Calculated properties

* Ti₄SiC₂Sb in #187, (11-20) facet, 4.7 Å film: DFT-r2SCAN electron work function 3.73 eV
* hafnium chromium aluminum carbide HfCrAlC in #187, substitutional Sn on the Al site (SnAl) (next to 6 Al and 6 Cr), 1 in 8: DFT-PBEsol density of electronic states g(E) within roughly 0.4 eV on either side of the Fermi level 0.597 states/eV per atom, spin polarization ratio near the Fermi energy 16.49 %, total magnetic moment per cell 11.34 μ_B, highest spin moment of any atom 1.335 μ_B
* Hg₂SiS₄ in #82, neutral S monovacancy (VS), 35-atom cell: DFT-r2SCAN calculated largest gap near EF 1.860 eV, calculated occupied-unoccupied gap 1.860 eV
* nickel gold indium antimonide Ni₂AuInSb in #156: DFT-r2SCAN mean atomic volume 17.0 Å^3/atom
* VSnS4 in Imma, (110) surface, 4.9 Å film: DFT-r2SCAN magnetic moment 0.08 μB per atom
* calcium yttrium zirconium phosphide CaY₂ZrP₄ in #10, substitutional Ti on the Zr site (TiZr), 1 in 4: PET-OMat-S (machine-learned potential) energy of substitution 1.26 eV
* intermetallic PdAl₃ in #62, substitutional Ge on the Al site (GeAl) (9-fold site), 1 in 24: DFT-HSE06 density of electronic states g(E) within roughly 0.4 eV on either side of the Fermi level 0.220 states/eV per atom
* thallium manganese tin telluride Tl₂MnSnTe₄ in #121: DFT-HSE06 (remark: not the ground state) magnetic moment 0.62 μB per atom
* InGa5AlSb7 in Cm: DFT-r2SCAN length of lattice vector a 31.28 angstrom, cell length b 4.387 angstrom, cell parameter along the c axis 6.199 angstrom
* barium tungsten iron phosphide BaWFeP₂ in #119, (100) facet, 5.8 Å film: DFT (LDA) magnetic moment 0.31 μB per atom
* magnesium tin telluride MgSn₄Te₅ in #166, (11-20) facet, 4.4 Å film: DFT-r2SCAN ionization energy 5.17 eV
* strontium scandium ruthenium oxide Sr₂ScRuO₆ in #148: mTASK (remark: not the ground state) highest spin moment of any atom 2.184 μ_B; vs experiment: Sr2ScRuO6 (P21/c): ordered moment 1.97 μB (for Ru, 3 K, neutron powder diffraction)